MgCd₃S₂Te₂ (space group R3m, no. 160) by rMS-RPBEl → theoretical smallest direct gap 0.471 eV
ordered Ga₀.₇₅Al₀.₂₅P (space group P4̄m2, no. 115), lattice fixed to that of Ga₃AlAs₄ by DD-r2SCANH+SOC → theoretical smallest direct gap 2.156 eV
InAl2P3 (space group P3m1) by HSE06 hybrid DFT → theoretical smallest direct gap 2.767 eV
AgKSe (space group P4/nmm, no. 129) by r2SCAN meta-GGA → theoretical smallest direct gap 0.921 eV
CdBa₂B₂O₆ (space group C2/m, no. 12), +2% uniaxial strain parallel to [010] by DFT (PBEsol) → theoretical smallest direct gap 3.310 eV
Zn₄MgSe₃Te₂ (space group R3m, no. 160), under biaxial strain of -1% in the (0001) plane by DFT-LDA → theoretical smallest direct gap 0.417 eV
CdCuAgSiSe₄ (space group I4̄, no. 82), +1.2% uniaxial strain parallel to [110] by HSE06 hybrid DFT → theoretical smallest direct gap 1.349 eV, strain-induced change in total energy 0.661 meV per atom, uniaxial normal stress (compression negative) 0.736 GPa
ordered AlP₀.₂₅Sb₀.₇₅ (space group P3m1, no. 156) by TASK → theoretical smallest direct gap 1.391 eV
Ag2AlGaS4 (space group I-4) by r2SCAN+rVV10 → theoretical smallest direct gap 2.020 eV
AgAlO2 (space group P63/mmc), -1.5% biaxial strain in the (11-20) plane by r2SCAN meta-GGA → theoretical smallest direct gap 3.241 eV
In2GaN3 (space group P-3m1), +1.5% uniaxial strain along [0001] by PBEsol0 → theoretical smallest direct gap 2.178 eV
Ba3Y4O9 (space group R-3), on the lattice of Ba3In4O9 by GW (G0W0 from HSE06) → theoretical smallest direct gap 5.641 eV; vs observed: unstrained Ba3Y4O9 (R3): band gap = 5.59 eV (powder, diffuse reflectance)
Ga₃AlGeO₈ (space group Cm, no. 8) by HSE06 hybrid DFT → theoretical smallest direct gap 4.633 eV
In₃Sc₂YN₆ (space group P3m1, no. 156) by DSH → theoretical smallest direct gap 2.758 eV
BaSiF6 (space group Fm-3m), +1.5% biaxial strain in the (001) plane by vdW-DF-cx → theoretical smallest direct gap 6.806 eV
PbGa₂HgBr₄ (space group C2/m, no. 12) by optB86b-vdW → theoretical smallest direct gap 1.866 eV
ZnCdMg₂Se₄ (space group P4̄2m, no. 111) by DSH → theoretical smallest direct gap 3.292 eV
NaIrS2 (space group R3m) by GW (G0W0 from r2SCAN) → theoretical smallest direct gap 1.872 eV
CdCa₂IBr₅ (space group Cm, no. 8), under uniaxial strain of +2.4% in the [010] direction, other dimensions fixed by r2SCANh+SOC → theoretical smallest direct gap 3.820 eV
Mg₃Cd₂S₂Te₃ (space group R3m, no. 160), under biaxial strain of +1% in the (0001) plane by HSE06 hybrid DFT → theoretical smallest direct gap 1.531 eV, strain-induced change in total energy 1.431 meV per atom, mean in-plane stress σ∥ (positive = tensile) 0.756 GPa
wolframite-type GaTaO4 (space group P2/c), -1.2% biaxial strain in the (001) plane by TASK → theoretical smallest direct gap 4.991 eV
Sn₂ZrS₆ (space group R3̄, no. 148) by HSE06+D3(BJ) → theoretical smallest direct gap 1.716 eV, orientationally averaged effective hole mass (harmonic average) 0.561 m_0, modulus of rigidity (Hill average) 24.32 GPa, Young's modulus (Voigt–Reuss–Hill average) 61.02 GPa, elastic modulus C11 127.0 GPa, elastic modulus C12 39.80 GPa
ordered Cd₀.₂₅Zn₀.₇₅Se (space group P4̄m2, no. 115), +1.5% (110) biaxial strain, out-of-plane dimension fixed by HSE06 hybrid DFT → theoretical smallest direct gap 1.861 eV, strain-induced change in total energy 4.301 meV per atom, mean in-plane stress σ∥ (positive = tensile) 1.813 GPa; vs observed: Cd0.25Zn0.75Se (alloy, F-43m): band gap = 2.46 eV (film, 15 K, photoluminescence)
Al₄GeO₈ (space group C2/m, no. 12), -2% uniaxial strain parallel to [100] by DSH → theoretical smallest direct gap 8.095 eV
Mg₂SrSb₂O₈ (space group R3̄, no. 148) by DD-r2SCANH → theoretical smallest direct gap 5.307 eV
Hf₂CaSrO₆ (space group Imm2, no. 44) by evGW0@r2SCAN → theoretical smallest direct gap 6.304 eV
CaCl₄ (space group P1̄, no. 2) by HSE06 hybrid DFT → theoretical smallest direct gap 4.003 eV
rock-salt BaO (space group Fm3̄m, no. 225), under +1.5% shear between [001] and [110] by DFT-LDA → theoretical smallest direct gap 1.707 eV; vs observed: unstrained BaO (NaCl type, Fm-3m): smallest direct gap = 3.98 eV (single crystal, 2 K, direct gap at X point)
SnAg₂MgTe₄ (space group I4̄, no. 82), under uniaxial strain of +2.4% in the [100] direction, other dimensions fixed by HSE06 hybrid DFT → theoretical smallest direct gap 1.081 eV, strain-induced change in total energy 2.869 meV per atom, uniaxial normal stress (compression negative) 1.127 GPa
stannite ZnCu₂SiTe₄, under biaxial strain of -2.4% in the (100) plane by HISS+SOC → theoretical smallest direct gap 1.240 eV, strain-induced change in total energy 7.796 meV per atom, mean in-plane stress σ∥ (positive = tensile) -2.001 GPa; vs observed: unstrained ZnCu2SiTe4 (tetragonal, I-42m): band gap = 1.47 eV
ZnTe (space group P6₄22, no. 181), -1.6% uniaxial strain parallel to [11̄00] by PBEsol+D3(BJ) → theoretical smallest direct gap 0.495 eV; vs observed: unstrained ZnTe (zinc blende, F-43m): band gap = 2.25 eV
CdMg4O5 (space group I-4m2), +2.25% shear strain between [001] and [100] by DD-r2SCANH → theoretical smallest direct gap 4.865 eV